Computed values

When CdPSeS<sub>2</sub> (space group No. 12) is calculated with rev-vdW-DF2, the mean atomic volume is 23.4 Å^3/atom.
When KGeBrF2 (space group P21/m) is calculated with r2SCAN+rVV10, the mean atomic volume is 23.2 Å^3/atom.
We ran r²SCAN on PdCo<sub>2</sub>Zr<sub>3</sub> (space group No. 123) and found that its mean atomic volume is 17.2 Å^3/atom.
We ran PBEsol on HgPbO<sub>3</sub> (space group No. 167) and found that its mean atomic volume is 14.1 Å^3/atom.
When YPd2Be2 (space group I4/mmm) is calculated with r²SCAN, the mean atomic volume is 15.2 Å^3/atom.
When CsLiHfTe3 (space group Cmcm) is calculated with r²SCAN, the mean atomic volume is 33.5 Å^3/atom.
We ran PBEsol on AlMgCa (space group No. 74) and found that its mean atomic volume is 23.8 Å^3/atom.
When cubic BiLi<sub>3</sub> is calculated with r2SCAN+rVV10, the mean atomic volume is 18.6 Å^3/atom.
We ran r²SCAN on PrIr2Be2 (space group Fddd) and found that its mean atomic volume is 16.5 Å^3/atom.
When LuSI (space group No. 166) is calculated with vdW-DF-cx, the mean atomic volume is 29.3 Å^3/atom.
When Hg<sub>3</sub>S<sub>2</sub>I<sub>2</sub> (space group No. 74) is calculated with r2SCAN+rVV10, the mean atomic volume is 31.3 Å^3/atom.
When IrTaGe (space group No. 62) is calculated with r²SCAN, the mean atomic volume is 15.4 Å^3/atom.
When TlH<sub>2</sub>PO<sub>4</sub> (space group No. 29) is calculated with r2SCAN+rVV10, the mean atomic volume is 12.7 Å^3/atom. Experiment gives TlH2PO4 (P21/c) a volume of 13.37 Å³/atom (300 K, diffraction).
We ran r²SCAN on LiCaPd2Sb2 (space group P-3m1) and found that its mean atomic volume is 20.9 Å^3/atom.
When V<sub>2</sub>ZrH<sub>3</sub> (space group No. 160) is calculated with r²SCAN, the mean atomic volume is 9.5 Å^3/atom.
We ran r²SCAN on CdLiP (space group No. 62) and found that its mean atomic volume is 18.8 Å^3/atom.